Calculated properties

Compound  Space group  Case  experimental value  Functional  Remark  Volume [Å³/atom]
WCl6  Im-3m  +0.5% biaxial strain in the (001) plane  unstrained WCl6 (R-3): volume 25.50 Å³/atom (diffraction)  rev-vdW-DF2  -  34.9
δ-Al3Pd2  -  -3% equibiaxial strain in (11-20)  -  MEAM (force field)  -  14.4
AsMg6Sb3  R-3m, #166  at 2 gigapascals  -  PBEsol  -  26.2
Sc4CdPb  P-6m2  +3% uniaxial strain along [1-100]  -  PET-MAD-S 1.6 (machine-learned potential)  -  23.3
AgAlLi5Sn  R3m, #160  -  -  PBE+D3(BJ)  -  16.2
Cd2MnTe4Zn  Cm, #8  +2% uniaxial strain parallel to [100]  -  PBEsol  -  31.8
MgO2Sn  P4mm, #99  -  -  LDA  -  16.9
SnF2  Fm-3m  -  SnF2 (P212121): volume 18.11 Å³/atom (diffraction)  PBEsol  -  16.2
lead metastannate  Amm2, #38  -  PbSnO3 (Fd-3m): volume 15.39 Å³/atom (diffraction)  PBE  -  14.4
MnCr2CoGe2  P3m1  -  -  PBEsol  not the ground state  12.0
Hf4ZrO10  C2/m  -  -  SevenNet-l3i5 (machine-learned potential)  -  11.0
Ag3Bi2S6Sb  P-3m1, #164  at 1.5 gigapascals  -  LDA  -  20.2
LuAuGe  P63mc  -0.5% uniaxial strain along [0001]  unstrained LuAuGe (P63mc): volume 19.68 Å³/atom (diffraction)  PBEsol  -  19.5
Ge3SSe2  Immm  -  -  PET-MAD-S 1.6 (machine-learned potential)  -  21.6
MoTi  Cmmm, #65  -  -  LAK  -  16.7
CN3Ti4  Pmmm, #47  at 3 gigapascals  -  MACE-MPA-0 (machine-learned potential)  -  9.6
Mo2NbS8W  P-6m2, #187  -  -  vdW-DF-cx  -  17.9
Sr2TiSnO6  I4/m  -3% biaxial strain in the (100) plane  -  MACE-MPA-0 (machine-learned potential)  -  12.4
CuInC2O6  R-3  +1.5% biaxial strain in the (0001) plane  -  SevenNet-l3i5 (machine-learned potential)  -  10.9
manganese monoselenide  I-4m2, #119  +2% equibiaxial strain in (110)  unstrained MnSe (P63mc): volume 24.70 Å³/atom (diffraction)  MACE-MPA-0 (machine-learned potential)  doubtful  27.1
Ga4S2SeTe  P3m1, #156  -  -  PBE+D3  -  25.1
yttrium dialuminide  Fd-3m, #227  +0.5% equibiaxial strain in (001)  -  PBE  -  20.5
Ga2S2Se  P-3m1  -  -  rev-vdW-DF2  -  22.8
MgTe4Zn3  Cm, #8  -  -  PBE  -  30.8
Co6Ge4HfSi2  P-6m2, #187  +1% equibiaxial strain in (11-20)  -  r2SCAN  -  12.6
GeSi3Ta4  Pmmm, #47  -  -  PBE  -  16.1
GeO8Si2Sn  Imm2, #44  +1% equibiaxial strain in (010)  -  SevenNet-0 (machine-learned potential)  -  9.7
Sr10As5ClBr4  R-3m  -  -  PBEsol  -  31.7
Ta2C  R-3m  -  Ta2C (P-3m1): volume 13.77 Å³/atom (293 K, diffraction)  PBEsol  -  13.7
AlGa5P6  C222, #21  -1.2% equibiaxial strain in (001)  -  PET-OMAD-S (machine-learned potential)  -  19.9
CsCu2I3  Cmcm, #63  +0.75% equibiaxial strain in (010)  unstrained CsCu2I3 (Cmcm): volume 35.30 Å³/atom (diffraction)  PBEsol  -  34.6
NbO6Sr2Ti  P4/mmm, #123  +0.5% equibiaxial strain in (001)  -  PBEsol  -  12.5